Simulation summary

Q: What does PBE+U give for AgV3Co2O8 in P-1?
A: The enthalpy of formation is -1.8 eV per atom.

Q: What does GGA-PBEsol give for CoNi2Sn6 in #139?
A: The average volume per atom is 19 Å³ per atom.

Task: estimate the revPBE result for Pb3HfTi2O9 in #65.
Answer: average volume per atom 13 Å³ per atom

Measurements on SnO2 (rutile, P42/mnm) find a band gap of 3.7 eV (0 K).
Task: estimate the HSE06@PBE result for SnO2 in Fd-3m.
Answer: calculated lowest direct band-gap energy E_dir 3.234 eV

Q: What does GGA-PBE give for TaNbS5 in Imma (at 1.5 GPa) (remark: doubtful: the average over energy may be far from the value at the Fermi level itself, and can even change the other way)?
A: The density of electronic states g(E) within roughly 0.4 eV on either side of the Fermi level is 0.419 states/eV per atom.

Q: What does PBE+D3(BJ) give for AgO2 in #63?
A: The average volume per atom is 12 Å³ per atom.

Task: estimate the GGA-PBEsol result for NaCu4S3 in #123.
Answer: density of electronic states g(E) within roughly 0.2 eV on either side of the Fermi level 0.395 states/eV per atom

Task: estimate the PET-OMAD-S (machine-learned potential) result for Cs2SnPbI6 in #83.
Answer: enthalpy of formation -1.1 eV per atom

Q: What does GGA-PBEsol give for Cs2ScTlCl6 in #225 (-0.8% isotropic strain within the (001) plane)?
A: The electron effective mass m* is 1.61 mₑ.

Task: estimate the GGA-PBE result for Ge7Si3 in R3m (+0.5% biaxial strain in the (11-20) plane).
Answer: average volume per atom 23 Å³ per atom

Task: estimate the PET-OMat-S (machine-learned potential) result for Sc3Al2N5 in Immm.
Answer: softest optical mode frequency at q = 0 (negative if unstable) -63.99 cm^-1

As measured, In3GaAs4 (alloy, F-43m) has a band gap of 0.57 eV (13 K, photoluminescence).
Task: estimate the HSE06 hybrid DFT result for luzonite-type In3GaAs4 in #215.
Answer: calculated energy band gap 0.6 eV

Measurements on unstrained Ni (fcc, Fm-3m) find a saturation moment per atom of 0.606 μB (0 K).
Task: estimate the GGA-PBE result for fcc nickel (-2.25% [110] uniaxial strain, lateral dimensions fixed).
Answer: magnetic moment 0.7 Bohr magnetons per atom

Q: What does GGA-PBE give for Bi3AsSe3 in #160?
A: The calculated energy band gap is 1.0 eV.

Task: estimate the MACE-MPA-0 (machine-learned potential) result for CsKCdSe2 in #115.
Answer: softest optical mode frequency at q = 0 (negative if unstable) 28.35 cm^-1

Task: estimate the GGA-PBEsol result for a free-standing 2D crystal of rubidium fluoride (RbF).
Answer: average in-plane Young's modulus Y2D 32.28 N/m

Task: estimate the GGA-PBE result for GaAlP2 in #115 (remark: without LO-TO splitting).
Answer: top zone-centre optical mode 442 cm^-1

Task: estimate the vdW-DF-C09 result for Cu2Al2S3Se in #5.
Answer: hole effective mass (harmonic mean over directions) 0.560 mₑ

Q: What does GGA-PBE give for Ba3Mg2Hf3Bi10 in #38?
A: The calculated density is 9.239 g/cm³, the mean distance to the closest neighbouring atom is 3.117 Å, the length of lattice vector a is 6.759 Å, the unit-cell edge length b is 17.25 Å, the lattice constant c is 9.516 Å and the first-shell ⟨d⟩ at the Bi site is 3.271 Å.

Task: estimate the PBE+D3(BJ) result for HfSSe in #156 (-1.2% isotropic strain within the (0001) plane).
Answer: softest optical mode frequency at q = 0 (negative if unstable) 110.8 cm^-1

Q: What does DFT-LDA give for Pb2HfTiO6 in Fm-3m?
A: The calculated energy band gap is 2.4 eV.

Task: estimate the MACE-MPA-0 (machine-learned potential) result for PbZn4Se5 in #139 (6 GPa).
Answer: average volume per atom 20 Å³ per atom

Task: estimate the r²SCAN+D3(BJ) result for HgGaSSe in #160.
Answer: calculated energy band gap 0.0 eV

Q: What does PET-OMAD-S (machine-learned potential) give for In4Al2N3As3 in Pmm2?
A: The average volume per atom is 19 Å³ per atom.

When Cu2S (γ (chalcocite), P21/c) is measured, the smallest direct gap is 1.83 eV (film, 300 K, transmission and reflection).
Q: What does HSE06 hybrid DFT give for Cu2S in R-3m?
A: The calculated lowest direct band-gap energy E_dir is 1.957 eV.

Q: What does GGA-PBE give for Ho3Co2Ga6 in #59?
A: The enthalpy of formation is -0.5 eV per atom.

In the lab, Cr3AlB4 (Pmmm) shows a = 2.96, b = 2.98, c = 8.01 Å (diffraction, on the paper's own axes).
Q: What does GGA-PBEsol give for Cr3AlB4 in Pmmm (+1.5% uniaxial strain along [010])?
A: The length of lattice vector a is 2.893 Å, the unit-cell edge length b is 2.962 Å, the lattice constant c is 8.013 Å, the calculated density is 5.470 g/cm³, the mean distance to the closest neighbouring atom is 1.951 Å and the shortest B nearest-neighbour distance is 1.732 Å.

In the lab, unstrained NaH4N3C3O4 (P-1) shows a volume of 9.97 Å³/atom (296 K, diffraction).
Q: What does PBE+D3(BJ) give for NaH4N3C3O4 in #2 (uniaxially strained by -1% along [001])?
A: The average volume per atom is 10 Å³ per atom.

Q: What does SevenNet-l3i5 (machine-learned potential) give for VTaC2 in #187?
A: The enthalpy of formation is -0.3 eV per atom.

Q: What does PBE+D3(BJ) give for MoReSn2S8 in #156 (uniaxially strained by +2.4% along [11-20])?
A: The density of electronic states g(E) within roughly 0.4 eV on either side of the Fermi level is 0.216 states/eV per atom, the strain energy per atom is 4.327 meV/atom and the σ_uniaxial (tensile > 0) is 3.109 GPa.

Q: What does SCAN give for Ga2NP in #160 (uniaxially strained by -2.4% along [0001])?
A: The density of electronic states g(E) within roughly 0.2 eV on either side of the Fermi level is 0.045 states/eV per atom.

Task: estimate the GFN1-xTB (tight binding) result for Ga4PAs3 in #7 (+2% isotropic strain within the (010) plane).
Answer: strain energy per atom 6.788 meV/atom and direction-averaged in-plane stress σip (positive for tension) 2.266 GPa